Task: estimate the PBEsol result for Ni7Ta [C2/m] (NM calculation).
Answer: density of electronic states g(E) within roughly 0.4 eV on either side of the Fermi level 1.427 states/eV per atom and total energy relative to the FM-initialised calculation 0.00 meV per Ni atom

Task: estimate the HSE06 result for SnC [P3m1].
Answer: E_f 0.77 eV atom⁻¹

Q: What does HSE06 give for ordered AlAs0.75Sb0.25 [R3m] (uniaxial strain ε = -1% along [0001])?
A: The volume is 24.3 Å³/atom.

Q: What does MACE-MPA-0 (machine-learned potential) give for CdHgMg2Se4 [P3m1]?
A: The E_f is -0.84 eV atom⁻¹.

Q: What does r2SCAN give for wurtzite InSb (uniaxial strain ε = +2.4% along [0001])?
A: The lattice constant a is 4.605 Å, the lattice parameter c is 7.793 Å, the mass density is 5.489 g/cm3, the mean nearest-neighbor separation is 2.845 Å, the shortest In nearest-neighbour distance is 2.845 Å and the longest In bond length in the first coordination shell is 2.883 Å.
Experiment gives InSb (P63mc) a = 4.571, c = 7.522 Å (nanostructure, X-ray diffraction). Experiment gives unstrained InSb (cubic, F-43m) a density of 5.74 g/cm³ (at the melting point).

Task: estimate the PET-OMat-S (machine-learned potential) result for Cr3Ir13 [Amm2].
Answer: E_f -0.11 eV atom⁻¹

Task: estimate the rSCAN result for InPtSi [P4/nmm] (uniaxial strain ε = +1.5% along [110]).
Answer: density of electronic states g(E) within roughly 0.2 eV on either side of the Fermi level 0.303 states/eV per atom

Q: What does HSE06 give for SnPdZr6 [P3]?
A: The E_f is -0.38 eV atom⁻¹.

Task: estimate the SevenNet-l3i5 (machine-learned potential) result for CoRu2MgC [P4/mmm].
Answer: VRH shear modulus G 62.45 GPa, aggregate Young's modulus Y (VRH) 171.4 GPa, elastic constant C11 366.5 GPa, elastic constant C12 145.0 GPa, elastic constant C13 167.9 GPa and elastic constant C33 323.1 GPa

Q: What does LAK give for Pd4Sr2As3Sb [P-4m2] (remark: doubtful: it includes the strain energy of another functional's geometry)?
A: The E_f is -0.69 eV atom⁻¹.

Q: What does TASK give for LiLuO2 [I41/amd] (+1.5% biaxial strain in the (110) plane)?
A: The harmonic mean of the directional hole effective masses is 1.077 mₑ.

Q: What does RPA@r²SCAN give for LiBrF6 [R-3m] (remark: doubtful: it includes the strain energy of another functional's geometry)?
A: The E_f is -1.13 eV atom⁻¹.